Simulation summary

According to GFN1-xTB (tight binding), ordered Si₀.₅Sn₀.₅ (space group Imm2) has a V/N of 28.7 Å3/atom. At the PBE+D3 level, zinc-blende aluminium phosphide (space group F4̄3m) (+1.2% biaxial strain in the (001) plane) shows a V/N of 20.8 Å3/atom. At the DFT (PBE) level, Ge3Si (space group P-4m2) (+1.5% uniaxial strain along [001]) shows a V/N of 23.1 Å3/atom. According to PET-OMAD-S (machine-learned potential), ordered Cd₀.₅Zn₀.₅S (space group P3m1) has a V/N of 21.9 Å3/atom. At the PET-MAD-S 1.6 (machine-learned potential) level, potassium scandium oxide (KScO₂) (space group R3̄m) shows a V/N of 13.7 Å3/atom. At the DFT (PBE) level, zinc-blende ZnSe (space group F-43m) shows a V/N of 24.3 Å3/atom. In experiments on it, the volume is 22.55 Å³/atom (diffraction). At the DFT (PBE) level, rock-salt zirconium monocarbide (at 4 GPa) shows a V/N of 12.8 Å3/atom. In the lab, ZrC (Fm-3m) at ambient pressure shows a volume of 12.98 Å³/atom (298 K, diffraction). At the DFT (PBE) level, ordered CaTe₀.₂₅S₀.₇₅ (space group Pm3̄m) shows a V/N of 25.8 Å3/atom. At the DFT (PBE) level, cubic potassium tantalum oxide (-2.4% biaxial strain in the (001) plane) shows a V/N of 12.6 Å3/atom. Measurements on unstrained KTaO3 (Pm-3m) find a volume of 12.69 Å³/atom (298 K, diffraction). At the DFT (PBEsol) level, delafossite copper indium oxide (at 9 GPa) shows a V/N of 12.9 Å3/atom. When CuInO2 (R-3m) at ambient pressure is measured, the volume is 13.60 Å³/atom (diffraction). At the DFT (PBEsol) level, hexagonal titanium diboride shows a V/N of 8.4 Å3/atom. As measured, it has a volume of 8.55 Å³/atom (diffraction). According to GFN1-xTB (tight binding), boron nitride (space group Fmm2) has a V/N of 9.3 Å3/atom. As measured, BN (F-43m) has a volume of 5.91 Å³/atom (diffraction).